Crystal  System  Method  Pourbaix decomposition energy at pH 7 and 1.23 V [eV/atom]  Fraction of non-O, non-H atoms dissolved or released as gas at pH 7 and 1.23 V [%]  Volume ratio of oxygen-containing solid products to the parent phase at pH 7 and 1.23 V
cubic Laves phase HfW2  pH: 7  a Pourbaix diagram (r2SCAN, with tabulated energies of ions and oxides)  9.06  67  0.6